Within DFT-HSE06, cubic intermetallic VCu (space group No. 221) (in the VRu lattice) is found to have a bulk modulus of 150 GPa.
FePt3Mg2 (space group P4/mmm) was studied in SOGGA, where its net moment equals 0.60 μB per atom.
Within PET-MAD-S 1.6 (machine-learned potential), rhombohedral KNa<sub>2</sub>P (potassium sodium phosphide) (space group No. 160) is found to have an elastic constant C44 of 4.76 GPa, a Poisson's ratio (Hill average) of 0.239, a longitudinal speed of sound in a polycrystal of 4.356 km/s, a transverse speed of sound in a polycrystal of 2.549 km/s and an elastic Debye temperature of 268.6 K.
Within r²SCAN+D3(BJ), BiSeCl (space group P21/m) is found to have a volume of 30.0 Å³ per atom.
Within MACE-MPA-0 (machine-learned potential), rhombohedral Ga<sub>4</sub>NAs<sub>2</sub>Sb (space group No. 160) is found to have an energy of formation of -0.08 eV per atom.
Within DFT-PBEsol, Ba3Sc2HfO9 (space group P-3m1) (-1% biaxial strain in the (0001) plane) is found to have a calculated band gap of 0.00 eV.
hexagonal Nb<sub>3</sub>AlN<sub>2</sub> (niobium aluminum nitride) (space group No. 194) (biaxially strained by -3% in the (0001) plane) was studied in r²SCAN+SOC, where its volume equals 12.9 Å³ per atom.
cubic IrSb (iridium antimonide) (space group No. 216) was studied in r²SCAN+SOC, where its density of states within about 0.2 eV of the Fermi level equals 0.596 states/eV per atom, its mean Fermi velocity equals 7.141 10⁵ m/s and its energy relative to the P63/mmc structure equals 422.6 meV/atom.
Within DFT-PBEsol, orthorhombic VWB<sub>4</sub> (vanadium tungsten boride) (space group No. 47) (-2% uniaxial strain parallel to [100]) is found to have a density of states within about 0.2 eV of the Fermi level of 0.451 states/eV per atom, an energy relative to the unstrained cell of 5.972 meV/atom and a uniaxial stress, positive in tension of -11.73 GPa.
Ta4Ru2NiAl9 (space group P4mm) was studied in DFT-PBEsol, where its density of states within about 0.4 eV of the Fermi level equals 0.680 states/eV per atom.
Within MS1, tetragonal AlBa<sub>2</sub>O<sub>3</sub>Br (space group No. 129) is found to have a mean electron mass of 0.53 electron masses.
Within DFT-r2SCAN, trigonal PdCsO<sub>6</sub>I (space group No. 149) is found to have a bulk modulus of 56 GPa.
Within OFR2, rhombohedral YCaB<sub>2</sub>Se<sub>6</sub> (space group No. 148) (remark: doubtful: the average over energy may be far from the value at the Fermi level itself, and can even change the other way) is found to have a density of states within about 0.2 eV of the Fermi level of 0.711 states/eV per atom.
Within mTASK, tetragonal Lu<sub>2</sub>CrAlO<sub>6</sub> (lutetium chromium aluminum oxide) (space group No. 123) (remark: not the ground state) is found to have a mean electron mass of 0.59 electron masses.
Within PBEsol+DMFT, Fe3Co2PdNi6 (space group Pmm2) is found to have a largest lasting moment of a d shell in the paramagnet of 2.581 μB and a largest instantaneous moment of a d shell of 2.781 μB.
Within DFT (LDA), hexagonal intermetallic LuNi<sub>5</sub> (space group No. 191) is found to have a net moment of 0.13 μB per atom.
Within PET-OMat-S (machine-learned potential), rhombohedral Al<sub>7</sub>P<sub>4</sub>Sb<sub>3</sub> (space group No. 146) (biaxially strained by -2% in the (11-20) plane) is found to have a volume of 23.7 Å³ per atom.
Within DFT-HSE06, monoclinic Mn<sub>6</sub>S<sub>4</sub>SeTe (space group No. 8) (+1.5% uniaxial strain parallel to [001]) (remark: not the ground state) is found to have a longest distance from Se to its first shell of neighbours of 2.595 Å and a mean transverse strain of -0.532 %.
Ba3Ge4 (space group Immm) was studied in DFT-r2SCAN, where its volume equals 30.6 Å³ per atom. As measured, Ba3Ge4 (Cmmm) has a volume of 31.12 Å³/atom (diffraction).
cubic intermetallic Mg<sub>2</sub>Cu (space group No. 225) was studied in DFT-PBEsol, where its lowest optical phonon at the zone centre (negative if imaginary) equals 194.5 cm⁻¹.
Within MS2, orthorhombic Al<sub>3</sub>InP<sub>3</sub>N (space group No. 25) is found to have an energy of formation of -0.58 eV per atom.
monoclinic C<sub>28</sub>H<sub>22</sub>O<sub>2</sub>S<sub>4</sub> (space group No. 14) (at a pressure of 4 GPa) was studied in rVV10, where its calculated band gap equals 0.90 eV.
Within r²SCAN+rVV10, tetragonal intermetallic Ru<sub>4</sub>Au<sub>5</sub> (space group No. 139) is found to have an energy of formation of 0.32 eV per atom.
cubic intermetallic TaPt<sub>2</sub> (space group No. 227) was studied in DFT-r2SCAN (remark: doubtful), where its shear modulus (Hill average) equals 125.8 GPa, its Young's modulus (Hill average) equals 327.6 GPa, its elastic constant C11 equals 390.2 GPa, its elastic constant C12 equals 220.2 GPa, its elastic constant C44 equals 163.5 GPa and its Poisson's ratio (Hill average) equals 0.303.